* SrPdSb [P63/mmc], (11-20) surface, 6.7 Å film: HISS (remark: doubtful: it includes the strain energy of another functional's geometry) surface energy per unit area 0.93 J/m2
* Co₅Al [P-62m], neutral cobalt monovacancy (next to 3 Al and 9 Co), 36-atom cell, Al-rich: PET-OMat-S (machine-learned potential) ΔEf 1.29 eV
* ScZr₃Zn₈ [P3m1], tantalum replacing zirconium (next to 12 Zn and 4 Zr), 1 in 9: PET-OMAD-S (machine-learned potential) substitution energy E_sub 0.77 eV
* Cu2HfSe3 [P21/m]: r²SCAN+D3(BJ) CBM effective mass 0.50 m_0
* FePt2Ni [I-4m2], (100) surface, 7.4 Å film: HSE06 (remark: doubtful: it includes the strain energy of another functional's geometry) surface energy per unit area 1.99 J/m2
* Ti₄ZnInO₂ [P-6m2], tin replacing titanium (site 1 of 2), 1 in 16: r2SCAN electronic density of states near the Fermi level (within about 0.4 eV) 0.600 states/eV per atom
* Hf₂CN [R3m], silicon replacing carbon, 1 in 7: PBEsol electronic density of states near the Fermi level (within about 0.4 eV) 0.317 states/eV per atom
* Pd₁₂CuSn₃ [P4/mmm], gallium replacing tin (site 1 of 2), 1 in 6: r2SCAN electronic density of states near the Fermi level (within about 0.4 eV) 0.695 states/eV per atom
* cubic calcium fluoride (3 1 1), 11.5 Å film: r²SCAN+rVV10 valence band maximum below the vacuum level 7.60 eV [experimental value: CaF2 (Fm-3m): ionisation energy 11.96 eV (printed as work function, counted from valence band top)]
* CoBiAsO₅ [P-1], neutral cobalt-on-arsenic antisite defect, 32-atom cell: PBEsol (remark: doubtful: the moment doesn't fit the electron count, so bands are partly filled on this k-mesh) total spin moment ms of the cell 15.89 μ_B, largest local magnetic moment (spin contribution) 2.640 μ_B
* Hf₃Mn₂Pd [P4/mmm]: r²SCAN+rVV10 electronic density of states near the Fermi level (within about 0.2 eV) 0.386 states/eV per atom
* ZrTiZn4 [F-43m], neutral Zr vacancy, 24-atom cell: r2SCAN electronic density of states near the Fermi level (within about 0.4 eV) 0.498 states/eV per atom, degree of spin polarisation around EF 0.02 %, largest local magnetic moment (spin contribution) 1.337 μ_B
* ZrI₂ (zirconium diiodide), neutral iodine monovacancy (site 1 of 2) in a sheet, 36-atom cell: PBEsol vertical distance between the top and bottom atoms 4.417 Å, mean outward displacement of first-shell atoms from the defect site 0.027 Å, greatest distance moved by any host atom 0.128 Å
* ZrRhGa [Amm2]: PBEsol+DMFT long-time d-shell moment in the paramagnet (maximum over sites) 0.038 μ_B, max. instantaneous d moment 1.221 μ_B, ratio of the quasiparticle effective mass to the band mass 1.032
* CoNiAs (10-10) [P-62m], 15.6 Å film: HSE06 WF 4.86 eV
* Sn₆SiO₈ [I-4m2], zirconium replacing tin, 1 in 12: HSE06 (remark: doubtful) theoretical widest band gap in the vicinity of the Fermi level 0.794 eV, total spin moment ms of the cell 0.000 μ_B
* Lu₂Si₂O₇ (lutetium pyrosilicate) [P4₃2₁2]: SevenNet-0 (machine-learned potential) cell volume per atom 11.8 Å3/atom [experimental value: volume 11.70 Å³/atom (293 K, diffraction)]
* TiSnS₄ [Pnc2], indium replacing tin, 1 in 4: r2SCAN substitution energy E_sub 0.00 eV
* In₄P₂AsSb [I-42m], sulfur replacing arsenic, 1 in 4: HSE06 theoretical widest band gap in the vicinity of the Fermi level 0.498 eV, theoretical gap between the highest occupied and lowest unoccupied levels 0.000 eV
* BaRh₂Zn (10-10) [R-3m], 7.7 Å film: r²SCAN+SOC electronic density of states near the Fermi level (within about 0.2 eV) 0.831 states/eV per atom
* Nb₂RuCo₃ (10-10) [P6₃/mmc], 4.1 Å film: HSE06 WF 3.95 eV
* Ta₃Cr₂Mn [Cmmm]: PET-OMat-S (machine-learned potential) cell volume per atom 14.7 Å3/atom
* AgI [P63mc], neutral I vacancy (site 2 of 2), 32-atom cell: DSH (remark: doubtful) theoretical widest band gap in the vicinity of the Fermi level 1.086 eV, total spin moment ms of the cell 0.500 μ_B, largest local magnetic moment (spin contribution) 0.069 μ_B [experimental value: undoped AgI (wurtzite, P63mc): band gap 2.8 eV (300 K)]
* In₅GaP₂Sb₄ [Pmm2], neutral indium monovacancy (site 5 of 5), 24-atom cell, from the pure elements: HSE06 (remark: doubtful: it includes the strain energy of another functional's geometry) ΔEf 3.33 eV
* LaAg₂Al₂ [I4/mmm]: r2SCAN cell length a 4.534 Å, unit-cell parameter c 10.46 Å, crystallographic density Dx 6.308 g/cm³, average nearest-neighbor distance 2.769 Å, shortest nearest-neighbor distance 2.565 Å
* ZnSb2 [P43212]: HSE12s theoretical band gap Eg 1.34 eV
* V₆FeIr [Pm-3], aluminum replacing iron, 1 in 4: PBEsol substitution energy E_sub 0.18 eV
* ScSnSbTe₄ [Cm]: r²SCAN+rVV10 cell volume per atom 31.5 Å3/atom
* PbSn₃Te₂Se₂ [Cmmm]: LDA cell volume per atom 28.5 Å3/atom
* RhNi (1 0 0) [I4₁/amd], 5.4 Å film: r2SCAN (remark: doubtful: it includes the strain energy of another functional's geometry) surface energy per unit area 2.41 J/m2
* Ga2S2Te [I41md], Sb substituting for Te, 1 in 8: r²SCAN+D3(BJ) theoretical widest band gap in the vicinity of the Fermi level 1.143 eV, theoretical gap between the highest occupied and lowest unoccupied levels 1.143 eV
* SnCoGe [F-43m], (110) surface, 14.5 Å film: HSEsol WF 4.73 eV